Simulation summary

* CaZn2 (#74): LAK formation energy -0.30 eV atom⁻¹; vs experimental value: formation enthalpy = -22.5 kcal/mol (298 K)
* Ni3P (I-4): r2SCAN meta-GGA formation energy -0.43 eV atom⁻¹; vs experimental value: formation enthalpy = -200.2 kJ/mol (298 K, relative to white phosphorus)
* B6P (R-3m): r2SCAN meta-GGA shear sound velocity 8.85 km/s, θD 1402 K; vs experimental value: Debye temperature = 1160 K (boron carbide type, from elastic constants, sound velocities)
* cubic Cs2NaFeCl6: HSE06+D3 unit-cell edge length a 10.241 Å; vs experimental value: a = 10.34 Å (295 K, powder X-ray diffraction)
* Pb5S2I6 (#12): optB86b-vdW unit-cell edge length a 14.393 Å, b-axis length 4.446 Å, c-axis length 14.664 Å, lattice angle β 97.96 degrees; vs experimental value: a = 14.338, b = 4.437, c = 14.552 Å (single crystal, single-crystal X-ray diffraction, on the paper's own axes)
* cotunnite-type PbBr2 (Pnma): OFR2 computed smallest direct band-gap energy Eg,dir 3.38 eV; vs experimental value: optical gap = 3.93 eV (8 K, two-photon excitation spectroscopy)
* layered perovskite Sr2Nb2O7 (#36): RPBE V/N 14.8 Å^3/atom; vs experimental value: volume = 13.58 Å³/atom (diffraction)
* CeIr2 (Fd-3m): RPBE unit-cell edge length a 7.665 Å; vs experimental value: a = 7.571 Å (C15 Cu2Mg type)
* delta-TaN: r2SCAN0 formation energy -0.94 eV atom⁻¹; vs experimental value: TaN (phase not stated): formation enthalpy = -252 kJ/mol, or -1.31 eV/atom (298 K)
* Rb2CuCl4 (#64): revPBE+D3 (remark: in its own antiferromagnetic order) magnetization M 0.00 μ_B/atom
* green phase BaTm2CuO5: RPBE (remark: of the electrons alone, at long wavelengths) index of refraction (n) 2.48, birefringence Δn 0.500
* bismoclite (BiOCl): r2SCAN meta-GGA c-axis length 7.591 Å; vs experimental value: c = 7.383 Å (powder)
* YAu2 (I4/mmm): rev-vdW-DF2 formation energy -0.92 eV atom⁻¹; vs experimental value: formation enthalpy = -253.8 kJ/mol (high-temperature direct synthesis calorimetry)
* o-SiP: BLYP (remark: it relaxed far from the starting structure) formation energy -0.18 eV atom⁻¹; vs experimental value: formation enthalpy = -61.9 kJ/mol (298 K)
* SbTeI (#12): PBE+D3 formation energy -0.22 eV atom⁻¹; vs experimental value: formation enthalpy = -55.9 kJ/mol (at 298 K, by electromotive force measurements)
* zinc-blende AlP: B3LYP (remark: without LO-TO splitting) highest Γ-point phonon frequency 432 cm-1; vs experimental value: zone-centre TO phonon = 54.5 meV (zincblende)
* full-Heusler Co2TiSn: r2SCAN+D3 V/N 13.7 Å^3/atom; vs experimental value: volume = 13.91 Å³/atom (diffraction)
* cubic Laves phase ScCo2: B3LYP m_spin(Sc) 0.41 μB, m_spin(Co) 1.85 μB
* Dy3Ga5O12 garnet: DFT (PBE) total (electronic + ionic) dielectric constant 14.4; vs experimental value: static permittivity = 12.15 (ceramic, at 14.6 GHz)
* cadmium ferrite (CdFe2O4): PBE+U formation energy -1.54 eV atom⁻¹; vs experimental value: formation enthalpy = -1069.8 kJ/mol, or -1.584 eV/atom
* olivine LiFePO4: BLYP unit-cell edge length a 10.565 Å, b-axis length 6.080 Å, c-axis length 4.778 Å; vs experimental value: a = 10.316, b = 6.01, c = 4.699 Å (293 K, diffraction, on the paper's own axes)
* Bi2MnTe4 (#166): r2SCAN+rVV10, at 300 K with vibrations V/N 32.4 Å^3/atom; vs experimental value: volume = 31.69 Å³/atom (diffraction)
* chalcopyrite CuAlSe2 (#122): r2SCAN+D4 formation energy -0.74 eV atom⁻¹
* TlAgSe2 (P-31m): HSE06+D3 computed bandgap energy 0.00 eV; vs experimental value: TlAgSe2 (phase not stated): band gap = 0.72 eV
* RbTbSe2 (#166): AM05 formation energy -1.71 eV atom⁻¹
* CdI2-type CoI2, using the Hubbard-U-corrected r2SCAN-rVV10 structure: G0W0@r2SCAN computed smallest direct band-gap energy Eg,dir 2.21 eV
* TbMnO3 (#62), r²SCAN-relaxed geometry: HSE06 hybrid DFT (remark: on the structure from r²SCAN) clamped-ion dielectric permittivity ε(∞) 4.92; vs experimental value: electronic permittivity = 5.73 (orthorhombic distorted perovskite, single crystal, along c, infrared reflectivity)
* monazite-type CePO4: AM05 V/N 12.5 Å^3/atom; vs experimental value: volume = 12.37 Å³/atom (diffraction)
* rock-salt CaO (Fm-3m): DFT (PBE) stiffness matrix element C33 201 GPa, stiffness matrix element C44 75.7 GPa, stiffness matrix element C66 75.7 GPa; vs experimental value: C44 = 80.32 GPa (rock salt, 298 K, sound velocities)
* zircon-type YAsO4: r2SCAN meta-GGA V/N 13.1 Å^3/atom; vs experimental value: volume = 12.40 Å³/atom (diffraction)
* TiRh3 (Pm-3m): SCAN formation energy -0.72 eV atom⁻¹
* Hg3Se2Br2 (C2/m): rVV10 formation energy -0.30 eV atom⁻¹